{"formula": "hexagonal Hf3Cu4Si2(10-10) surface", "sg": "P-62m", "case": "21.6 Å thin film", "xc": "DFT (LDA)", "density of states within about 0.2 eV of the Fermi level [states/eV per atom]": 0.432}
{"formula": "hexagonal TiMoS2Te2", "sg": "P-6m2", "case": "tungsten substituting for molybdenum, on 1 of 4 sublattice sites", "xc": "DFT-PBEsol", "density of states within about 0.4 eV of the Fermi level [states/eV per atom]": 0.588, "spin polarisation near the Fermi level [%]": 4.74, "net spin moment of the cell [μB]": 0.429, "largest spin moment on one atom [μB]": 0.131}
{"formula": "CrFe2Rh", "sg": "I4/mmm", "xc": "PET-OMat-S (machine-learned potential)", "lowest optical phonon at the zone centre (negative if imaginary) [cm⁻¹]": 162.2}
{"formula": "tetragonal Ti3FeIr2", "sg": "P4/mmm", "case": "magnesium substituting for titanium (13-fold site), 8.33% Mg doping", "xc": "DFT (r2SCAN)", "density of states within about 0.4 eV of the Fermi level [states/eV per atom]": 0.650}
{"formula": "GdCoSi3", "sg": "I4mm", "case": "(100) surface, 4.0 Å film", "xc": "DFT (r2SCAN)", "density of states within about 0.2 eV of the Fermi level [states/eV per atom]": 0.376, "spin polarisation near the Fermi level [%]": -23.70, "largest spin moment on one atom [μB]": 7.124}
{"formula": "monoclinic TiNbSi4", "sg": "C2/m", "case": "neutral niobium vacancy, 36 atoms per supercell", "xc": "hybrid DFT (HSE06)", "density of states within about 0.4 eV of the Fermi level [states/eV per atom]": 0.242}
{"formula": "monoclinic Ba2Mg6In", "sg": "C2/m", "case": "lanthanum substituting for barium, on 1 of 8 sublattice sites", "xc": "DFT (r2SCAN)", "density of states within about 0.4 eV of the Fermi level [states/eV per atom]": 0.584}
{"formula": "ilmenite-type ZnSnO3", "case": "beryllium substituting for zinc, on 1 of 8 sublattice sites", "xc": "hybrid DFT (HSE06)", "calculated widest gap near the Fermi level [eV]": 3.518, "calculated gap between filled and empty levels [eV]": 3.518, "measured": "undoped ZnSnO3 (R-3): optical gap 3.7 eV (at an unstated temperature, by optical absorption)"}
{"formula": "tetragonal SrTe3", "sg": "P-42_1m", "xc": "PBEsol+D3(BJ)", "remark": "doubtful: the gap is so narrow that the bands may be inverted", "hole mass (harmonic mean over directions) [m_e]": 0.263}
{"formula": "hexagonal FePd3", "sg": "P6_3/mmc", "case": "copper substituting for iron, on 1 of 6 sublattice sites", "xc": "DFT (r2SCAN)", "lattice constant a [Å]": 5.485, "lattice constant c [Å]": 4.412, "mean distance from the doped site to its 12 nearest neighbours [Å]": 2.729, "change in volume per atom [%]": -0.171}
{"formula": "TiCuAl", "sg": "Amm2", "case": "neutral Cu-on-Ti antisite (next to 5 Al, 7 Cu and 4 Ti), 36-atom cell, from the pure elements", "xc": "DFT (LDA)", "remark": "doubtful: it includes the strain energy of another functional's geometry", "formation energy [eV]": 0.92}
{"formula": "tetragonal In4GaAs4Sb(100) surface", "sg": "I-4m2", "case": "6.5 Å thin film", "xc": "r²SCAN+SOC", "remark": "doubtful: it includes the strain energy of another functional's geometry", "surface energy [J/m²]": 0.57}
{"formula": "monoclinic Pd2Au2AgCu2", "sg": "C2/m", "xc": "r²SCAN+SOC", "volume [Å³ per atom]": 15.0}
{"formula": "monoclinic Cu2Ga2STe3", "sg": "C2", "case": "silver substituting for copper, on 1 of 8 sublattice sites", "xc": "PET-OMat-S+D3(BJ) (machine-learned potential)", "substitution energy [eV]": 0.16}
{"formula": "Mg3La4Sc", "case": "(110) thin film, ~11 Å thick, outermost La replaced by Y", "xc": "DFT-PBEsol", "density of states within about 0.2 eV of the Fermi level [states/eV per atom]": 1.456}
{"formula": "orthorhombic Sr2Sn(001) surface", "sg": "Pnma", "case": "15.0 Å thin film", "xc": "DFT (r2SCAN)", "ionization energy [eV]": 2.61}